Computed values

MnMgGe (P4/nmm, No. 129), uniaxial strain ∥ [001]: -2.25%, transverse dimensions constant by WC => net magnetization 0.65 μB/atom
cubic disodium sulfide, -0.5% equibiaxial strain in (001) by DFT-PBE => elastic strain energy 0.394 meV atom⁻¹, avg. in-plane stress (+ = tension) -0.308 GPa
InB3Sb4 (P-43m, No. 215) by RPBE+D3 => V/N 22.4 Å^3/atom
Al2Ga2N3P (Pmm2, No. 25) by PET-OMAD-S (machine-learned potential) => formation energy from the elements -0.75 eV per atom
vacancy-ordered double perovskite rubidium hexabromostannate, -2.25% equibiaxial strain in (001) by DFT-r2SCAN (remark: doubtful) => direction-averaged hole mass mh (harmonic mean) 1.062 mₑ
ordered Ta0.5Nb0.5Al3 (Cmmm, No. 65) by DFT-PBEsol (remark: without LO-TO splitting) => ω_max(Γ) 397 1/cm
Ni3PtGe4 (R3, No. 146) by DFT (LDA) => mean density of states in a window of roughly ±0.2 eV centred on EF 0.432 states/eV per atom
Ga2In2SSe3 (P3m1, No. 156), -0.5% equibiaxial strain in (0001) by DFT (LDA) => elastic strain energy 0.408 meV atom⁻¹, avg. in-plane stress (+ = tension) -0.524 GPa
cubic strontium fluoride (Fm-3m, No. 225) by DFT-r2SCAN => V/N 16.2 Å^3/atom; vs observed: volume 15.54 Å³/atom (diffraction)
lacunar spinel GaMo4Se8, -0.8% equibiaxial strain in (001) by DFT-PBEsol => V/N 19.8 Å^3/atom; vs observed: unstrained GaMo4Se8 (F-43m): volume 20.17 Å³/atom (100 K, diffraction)
HgLi2GeO4 (C222_1, No. 20), ε_[010] = +1.5%, uniaxial by DFT-PBEsol => longest Hg–X distance (X = first-shell neighbor) 2.291 Å, avg. transverse strain εT -0.502 %
AlGa2As3 (Imm2, No. 44), -0.75% equibiaxial strain in (001) by DFT-r2SCAN => longest Al–X distance (X = first-shell neighbor) 2.451 Å, perpendicular strain ε⊥ along the (001) normal 0.663 %
iron monosilicide (Fm-3m, No. 225) by DFT-HSE06 (remark: not the ground state) => net magnetization 1.47 μB/atom; vs observed: FeSi (phase not stated): saturation moment per atom 0.1 μB (5 K, disordered alloy, per Fe atom, magnetisation measurements)
bcc tantalum metal, P = 20 GPa by revPBE => mean density of states in a window of roughly ±0.2 eV centred on EF 1.212 states/eV per atom, ⟨vF⟩ 6.608 10⁵ m/s, isotropically averaged Drude plasma energy 9.617 eV, direction-averaged ρλ 3.954 10⁻¹⁶ Ω m²; vs observed: Ta (Im-3m) at ambient pressure: plasma energy 6.2 eV
Pt2Ir2GeSi3 (Pm, No. 6) by vdW-DF (remark: doubtful: it includes the strain energy of another functional's geometry) => formation energy from the elements -0.44 eV per atom
Cu5Ag2Co (P3m1, No. 156) by DFT-PBE => a 2.677 Å, c-axis length 17.38 Å, density 9.116 g/cc, mean NN distance 2.581 Å, distance from cobalt to the closest atom in its first coordination shell 2.537 Å, longest Co–X distance (X = first-shell neighbor) 2.777 Å
SeSi3O8 (C2, No. 5) by DFT-PBEsol (remark: doubtful) => effective mass of electrons 6.59 mₑ
AlFeMnO4 (Pnma, No. 62) by PBE+U => maximum atom-resolved spin moment 4.580 Bohr magnetons
NbTaNa2O6 (R3, No. 146) by SevenNet-l3i5 (machine-learned potential) => elastic stiffness c44 41.59 GPa, Poisson's ratio (Voigt–Reuss–Hill average) 0.295, polycrystalline longitudinal sound velocity 5.655 km s⁻¹, polycrystalline transverse sound velocity 3.048 km s⁻¹, θD from the mean sound velocity 437.6 K
rocksalt vanadium mononitride by DFT-PBE => mean density of states in a window of roughly ±0.2 eV centred on EF 0.857 states/eV per atom, VRH shear modulus G 161.4 GPa, E_VRH 413.7 GPa, elastic stiffness c11 612.5 GPa, elastic stiffness c12 167.4 GPa, elastic stiffness c44 129.9 GPa; vs observed: shear modulus 142 GPa (NaCl type), Young's modulus 357 GPa (NaCl type); VN (Fm-3m): C12 135 GPa (film, line-focus acoustic microscopy), C44 133 GPa (film, line-focus acoustic microscopy); VN (cubic, Fm-3m): C11 537 GPa (epitaxial single-crystal film on MgO(001), 2.6 um thick, SAW velocity directional variation)
Hg2BaAs2 (I4/mmm, No. 139), ε_[110] = +2.4%, uniaxial by DFT-PBEsol => a 4.590 Å, c-axis length 12.19 Å, density 8.905 g/cc, mean NN distance 2.893 Å, distance from mercury to the closest atom in its first coordination shell 2.877 Å, longest Hg–X distance (X = first-shell neighbor) 3.289 Å
PdPtFe2 (P4/mmm, No. 123) by DFT-PBE => Drude ħω_p (c-axis component) 5.578 eV, direction-averaged ρλ 8.332 10⁻¹⁶ Ω m², basal-plane resistivity scaling figure of merit (ρ0λ) 7.226 10⁻¹⁶ Ω m², ρλ figure of merit for c-axis transport 12.01 10⁻¹⁶ Ω m²
TaTiC2 (R-3m, No. 166) by PET-OMAD-S (machine-learned potential) => lowest optical phonon frequency at Γ (imaginary shown as negative) 184.2 1/cm
Zn4Mn3Fe (P4/mmm, No. 123) by DFT-PBEsol => mean density of states in a window of roughly ±0.2 eV centred on EF 0.634 states/eV per atom, degree of spin polarisation around EF -40.94 %, maximum atom-resolved spin moment 2.806 Bohr magnetons
ordered Cs0.6Na0.4Br (I4/mmm, No. 139) by DFT-PBE (remark: without LO-TO splitting) => ω_max(Γ) 144 1/cm
paraelectric LN, P = 9 GPa by HSE06@PBE => theoretical smallest direct gap 4.721 eV; vs observed: LiNbO3 (R3c) at ambient pressure: smallest direct gap 4.0 eV (single crystal, 298 K, direct transition)
Mo3Ni (Pm-3m) by DFT-PBEsol => mean density of states in a window of roughly ±0.2 eV centred on EF 0.812 states/eV per atom, ⟨vF⟩ 5.217 10⁵ m/s, isotropically averaged Drude plasma energy 7.654 eV, direction-averaged ρλ 5.886 10⁻¹⁶ Ω m², VRH shear modulus G 89.15 GPa, E_VRH 240.3 GPa
Hf2N2O (C2/c, No. 15) by DFT-r2SCAN => V/N 12.4 Å^3/atom
GdTaO4 (P2/c) by DFT-HSE06 => net magnetization 1.17 μB/atom; vs observed: GdTaO4 (C2/c): saturation moment per atom 1.147 μB (powder, saturating magnetisation at 2 K and 9 T)
AlSc2N3 (C2/c, No. 15), +1% equibiaxial strain in (100) by DFT-PBEsol => elastic strain energy 2.975 meV atom⁻¹, avg. in-plane stress (+ = tension) 5.060 GPa
ZnPb3 (I4/mmm) by DFT-r2SCAN => theoretical energy band gap 0.00 eV
SnZrMg4O8 (P2/m, No. 10) by MACE-MPA-0+D3(BJ) (machine-learned potential) (remark: without LO-TO splitting) => ω_max(Γ) 682 1/cm